{"compound": "GaAl3P2Bi2", "space_group": "R3m, No. 160", "method": "PBEsol", "mean atomic volume [A^3/atom]": 26}
{"compound": "ZnAlAsTe", "space_group": "R3m, No. 160", "method": "LC-ωPBE", "calculated E_g^dir [eV]": 6.447}
{"compound": "SrPb3S4", "space_group": "Pm-3m, No. 221", "method": "LDA (VWN)", "remark": "doubtful: the gap is so narrow that the bands may be inverted", "m_h* (harmonic average over directions) [m₀]": 0.116}
{"compound": "SrCa2SSe2", "space_group": "Immm, No. 71", "system": "-1.2% biaxial strain in the (001) plane", "method": "r2SCAN", "strain energy [meV atom⁻¹]": 2.718, "average in-plane stress (tensile positive) [GPa]": -1.373}
{"compound": "NaMg2AlS4", "space_group": "I-42m, No. 121", "method": "PBEsol", "lowest ω_opt(Γ) (< 0 if imaginary) [cm⁻¹]": 107.1, "mean high-frequency relative permittivity": 4.134, "long-wavelength index of refraction (isotropic average)": 2.033, "linear birefringence (e-ray index minus o-ray index)": 0.018}
{"compound": "B2 RbH", "method": "HSE06", "calculated E_g^dir [eV]": 4.271, "experiment": "RbH (Fm-3m): band gap = 4.91 eV (powder, optical transmission)"}
{"compound": "WMoPtAl", "space_group": "F-43m, No. 216", "system": "on the lattice of WMoNiAl", "method": "MACE-MPA-0 (machine-learned potential)", "remark": "without LO-TO splitting", "highest-frequency Γ mode without LO–TO splitting [cm⁻¹]": 338}
{"compound": "Y4Ru3Pd", "space_group": "P4/mmm, No. 123", "method": "HSE06", "C33 [GPa]": 205.2, "C44 [GPa]": 42.24, "ν_H": 0.304, "isotropic aggregate V_P [km/s]": 4.763, "S-wave velocity of the polycrystalline material [km/s]": 2.526, "Debye temperature from elastic constants [K]": 310.8}
{"compound": "Na2Be2AsP", "space_group": "C2/m, No. 12", "method": "HSE06", "bulk modulus [GPa]": 51}
{"compound": "Hf2N", "space_group": "R-3m, No. 166", "method": "SevenNet-0 (machine-learned potential)", "ΔE (vs. P-3m1 phase) [meV atom⁻¹]": 16.31}
{"compound": "RbLi2InBr4Cl2", "space_group": "P-1, No. 2", "method": "PBEsol", "bulk modulus [GPa]": 14}
{"compound": "K2TaNbO6", "space_group": "Imm2, No. 44", "system": "+1% biaxial strain in the (010) plane", "method": "r2SCAN", "distance from O to its farthest first-shell neighbor [Å]": 2.175, "out-of-plane strain ε_⊥ for the (010) orientation [%]": -0.488}
{"compound": "Tl2H2I3Br", "space_group": "Fmm2, No. 42", "method": "MS1", "ΔH_f [eV/atom]": -0.4}
{"compound": "CaFe2SiP", "space_group": "I4mm, No. 107", "method": "rev-vdW-DF2", "DOS within ~0.4 eV of E_F [states/eV per atom]": 0.790}
{"compound": "Ca2SiSe5", "space_group": "Cm, No. 8", "method": "HISS", "calculated band gap [eV]": 1.8}
{"compound": "Ca2Nb2O7", "space_group": "C2/m, No. 12", "method": "LDA", "average electron effective mass [m₀]": 2.51}
{"compound": "Ta3Nb3S4", "space_group": "Amm2, No. 38", "method": "r2SCAN+rVV10+SOC", "energy of mixing ΔE_mix (reference states: Nb3S2 and Ta3S2, both in space group I4/mmm) [meV atom⁻¹]": 15.24}
{"compound": "wurtzite ZnS", "space_group": "P63mc, No. 186", "system": "+1.5% shear strain between [0001] and [1-100]", "method": "PBEsol", "lowest ω_opt(Γ) (< 0 if imaginary) [cm⁻¹]": 69.09, "mean high-frequency relative permittivity": 6.023, "long-wavelength index of refraction (isotropic average)": 2.454, "experiment": "unstrained ZnS (F-43m): electronic permittivity = 5.13; unstrained ZnS (phase not stated): refractive index = 2.356 (Ag-activated)"}
{"compound": "Na2CdSiSeTe3", "space_group": "Cm, No. 8", "method": "PBEsol", "remark": "without LO-TO splitting", "highest-frequency Γ mode without LO–TO splitting [cm⁻¹]": 404}
{"compound": "YPt4CuGa2", "space_group": "P4/mmm, No. 123", "system": "on the lattice of YRh4CuGa2", "method": "HSE06", "calculated band gap [eV]": 0.0}
{"compound": "Au3AlGa2O6", "space_group": "C2/m, No. 12", "method": "GW (G0W0@r2SCAN)", "calculated band gap [eV]": 1.3}
{"compound": "BaZrN2", "space_group": "I-42d", "method": "PBEsol", "ΔH_f [eV/atom]": -1.3}
{"compound": "CsSnGaF6", "space_group": "P1, No. 1", "system": "-3.6% uniaxial strain along [001]", "method": "PET-MAD-S 1.6+D3(BJ) (machine-learned potential)", "strain energy [meV atom⁻¹]": 1.000, "uniaxial normal stress (compression negative) [GPa]": -0.512}
{"compound": "Al3BP3As", "space_group": "Pmm2, No. 25", "system": "-1% biaxial strain in the (001) plane", "method": "r2SCAN", "mean atomic volume [A^3/atom]": 18}
{"compound": "KHg2InSe4", "space_group": "I222, No. 23", "system": "+4.5% shear strain between [100] and [010]", "method": "r2SCAN", "lowest ω_opt(Γ) (< 0 if imaginary) [cm⁻¹]": 34.89, "mean high-frequency relative permittivity": 5.804, "long-wavelength index of refraction (isotropic average)": 2.409}
{"compound": "CsScW2O8", "space_group": "P-3m1, No. 164", "method": "r2SCAN", "mean atomic volume [A^3/atom]": 20}
{"compound": "V4PtZn", "space_group": "P4/mmm, No. 123", "method": "BEEF-vdW", "lowest ω_opt(Γ) (< 0 if imaginary) [cm⁻¹]": 57.30}
{"compound": "Rb2Li2SeTe", "space_group": "P4mm", "method": "PBEsol", "m_h* (harmonic average over directions) [m₀]": 0.802, "Hill-averaged shear modulus G_H [GPa]": 12.71, "E_VRH [GPa]": 31.87, "C11 [GPa]": 42.24, "C12 [GPa]": 9.36}
{"compound": "MgCdZnSe3", "space_group": "Imm2", "method": "PBEsol", "remark": "doubtful", "mean high-frequency relative permittivity": 6.482, "long-wavelength index of refraction (isotropic average)": 2.546}
{"compound": "AgCdScSe3", "space_group": "Cm, No. 8", "method": "r2SCAN", "average electron effective mass [m₀]": 0.30}
{"compound": "SrZn2GaSi", "space_group": "I4mm, No. 107", "system": "+1.6% uniaxial strain along [100]", "method": "HSE06", "mean atomic volume [A^3/atom]": 20}
{"compound": "Sr2Ca2AsS2Cl", "space_group": "Imm2, No. 44", "method": "r2SCAN+D3(BJ)-ATM", "m_h* (harmonic average over directions) [m₀]": 0.491}